MgCu2GeTe4 in I-42m
functional: PBEsol
remark: without LO-TO splitting
ω_max(Γ): 259 1/cm

LiTiRhPb in F-43m, on the lattice of LiZrRhPb
functional: HSE06
calculated energy gap: 1.3 eV

Ga2S2Se in Cc, -3% biaxial strain in the (001) plane
functional: PBEsol
calculated energy gap: 1.6 eV

B6P in R-3m
functional: r2SCAN
directionally averaged lattice thermal conductivity κ_L at 300 K: 200.6 W/m·K
lattice thermal conductivity perpendicular to the c axis at 300 K: 206.5 W/m·K
lattice thermal conductivity κ_L along c at 300 K: 188.8 W/m·K
orientation-averaged phonon thermal conductivity at 300 K for isotopically pure material: 225.8 W/m·K
experimental value: thermal conductivity 38 W/(m K) (boron carbide type, polycrystal, 300 K), thermal conductivity 0.38 W/(cm K) (rhombohedral)

Au2Ga2Se3S in Cm
functional: r2SCAN
electron effective mass: 0.54 m0

CsRb3N6I2 in P4
functional: r2SCAN
atomic volume: 28 Å3/atom

GaCl3 in P-1
functional: SevenNet-0+D3(BJ) (machine-learned potential)
remark: without LO-TO splitting
ω_max(Γ): 430 1/cm

ordered GaP0.8As0.2 in Imm2
functional: PBEsol
calculated direct band gap: 1.431 eV
experimental value: GaP0.8As0.2 (alloy, F-43m): smallest direct gap 2.44 eV (polycrystal, 1e+17 carriers per cm³, 300 K, electroreflectance)

MoCo3 in P63/mmc, on the lattice of MoRh3
functional: HSE06
net magnetization: 1.8 Bohr magnetons per atom

Cr3N in P6_322
functional: LDA
formation energy: -0.5 eV/atom

PtPd2 in P-3m1, ε_biax = +2% in the (0001) plane
functional: r2SCAN
remark: without LO-TO splitting
ω_max(Γ): 199 1/cm

In2GaAlP4 in P3m1
functional: GFN1-xTB (tight binding)
atomic volume: 24 Å3/atom

LaPdGe2Si in I4mm, ε_biax = +1% in the (100) plane
functional: PBEsol
atomic volume: 19 Å3/atom

HfLiZn in P-6m2
functional: r2SCAN
near-Fermi-level density of states (DOS, window half-width ≈ 0.2 eV): 0.552 states/eV per atom
Fermi-surface average of v_F: 3.884 10⁵ m/s
ħω_p (directional average): 4.459 eV
ab-plane unscreened plasma frequency: 2.678 eV
ħω_p,c: 6.731 eV
ρ_0λ averaged over transport directions: 12.48 10⁻¹⁶ Ω m²

Cs4OBrI in I4mm
functional: SCAN+rVV10
remark: doubtful
m_h* (harmonic average over directions): 1.055 m0

YBi3O4Se2 in Amm2, (001) in-plane biaxial strain of +1%, no out-of-plane cell relaxation
functional: PBEsol
energy difference ΔE with respect to the unstrained lattice: 2.660 meV/atom
mean in-plane stress (negative in compression): 2.326 GPa

CuAlS2 in Pm, at 0.5 GPa
functional: rVV10
remark: without LO-TO splitting
ω_max(Γ): 406 1/cm
experimental value: CuAlS2 (I-42d) at ambient pressure: highest zone-centre phonon 446 cm⁻¹ (single crystal, 300 K, Raman scattering)

ScTi2Co3 in P4/mmm
functional: r2SCAN+rVV10
atomic volume: 13 Å3/atom

hexagonal diamond Sn in P6_3/mmc, ε_biax = -1.5% in the (0001) plane
functional: r2SCAN
atomic volume: 35 Å3/atom
experimental value: unstrained Sn (I41/amd): volume 27.06 Å³/atom (298 K, diffraction)

TaIr in P4/mmm
functional: r2SCAN
mass density: 19.57 g cm⁻³
mean nearest-neighbour distance: 2.796 Å
unit-cell edge length a: 2.868 Å
lattice parameter c: 3.849 Å
mean Ta-site bond distance (CN = 12): 2.820 Å

ordered In0.5Ga0.5Te in I4/mcm
functional: r2SCAN
remark: doubtful: this method may have relaxed the cell to another structure than the given one
calculated energy gap: 0.3 eV

Fe2CrCSn in P4/mmm, +3% uniaxial deformation along [001]
functional: r2SCAN
remark: doubtful
energy difference ΔE with respect to the unstrained lattice: 7.624 meV/atom

NaCdCl3 in Pm-3m
functional: LDA
electron effective mass: 0.24 m0

GaInSb2Te6 in Imm2
functional: SevenNet-l3i5 (machine-learned potential)
remark: without LO-TO splitting
ω_max(Γ): 125 1/cm

InSiO3 in P-31m
functional: HSE06
calculated direct band gap: 3.497 eV

YAgSn in F-43m
functional: PET-OMat-S (machine-learned potential)
atomic volume: 26 Å3/atom

L10 NiFe in P4/mmm, +3.6% shear strain between [001] and [100]
functional: LDA
calculated energy gap: 0.0 eV

K3Nb2BiO9 in P-3m1
functional: r2SCAN
electron effective mass: 0.36 m0

YMoGa in P4/nmm
functional: SevenNet-l3i5 (machine-learned potential)
remark: doubtful: it relaxed to a cell whose proportions differ from the given one's by over 8%
B_0: 108 GPa

Cs3ReO4 in I-42m
functional: LDA
ε_s: 9

Sr6ZrO8 in Fm-3m
functional: vdW-DF3-opt2
B_0: 92 GPa

W3SiGe5 in C2
functional: r2SCAN
atomic volume: 15 Å3/atom